DFT results

Formula, Space group, System, experiment, Theory, Remark, Result
Al₂CTe, R3m, "neutral carbon vacancy defect (VC), 28-atom supercell", -, PBEsol0, -, calculated gap between the highest occupied and lowest unoccupied levels 0.000 eV
W3Mo2, C2/m, "(100) surface, 7.0 Å film", -, PBEsol, -, electron work function 4.23 eV
NiCoFe₂, P4/mmm, "(110) slab, film 4.0 angstroms in thickness", -, PET-OMat-S (machine-learned potential), "doubtful: the cells may differ in a second way, such as a distortion that only some of them made, so their differences needn't come from the stated change", surface energy γ 1.97 J m-2
CrSi2-type tantalum digermanide, -, "(0001) slab, film 6.7 angstroms in thickness", "bulk TaGe2 (C40, P6222): band gap 0 eV (a metal, no gap)", PBEsol, -, calculated band-gap energy 0.00 eV
BN, P-6m2, "sheet, 4 layers", "BN (P-6m2): optical gap 5.83 eV (film, 1 layer, UV-vis absorption)", HSE03, -, calculated band-gap energy 5.40 eV
NaAlSSe, R3m, "(11-20) surface, 16.2 Å film", -, LDA, -, surface energy γ 0.60 J m-2
AuAlGa, F-43m, "(110) surface, 8.5 Å film", -, r²SCAN+D3(BJ), doubtful: it includes the strain energy of another functional's geometry, surface energy γ 1.34 J m-2
Zn₅MgO₆, R3, "aluminum dopant on a zinc site (AlZn) (site 1 of 3), 1 out of 20", -, LDA, -, energy of substitution -2.99 eV
Ti₂SiGe₃, C2, "(100) slab, film 4.3 angstroms in thickness", -, PBE, -, surface energy γ 1.18 J m-2
AlGaInAs₃, Pmm2, "zinc dopant on an indium site (ZnIn), 1 out of 4", -, PBEsol+D3(BJ), -, calculated maximum gap around the Fermi energy 0.511 eV; calculated gap between the highest occupied and lowest unoccupied levels 0.000 eV
Mg3Sn, P63/mmc, "(0001) surface, 7.7 Å film", -, r²SCAN+SOC, doubtful, D(E) averaged from about 0.2 eV below to about 0.2 eV above EF 0.562 states/eV per atom
TiHfCSi, Pmc2₁, "(010) slab, film 9.6 angstroms in thickness", -, LDA, -, D(E) averaged from about 0.2 eV below to about 0.2 eV above EF 0.499 states/eV per atom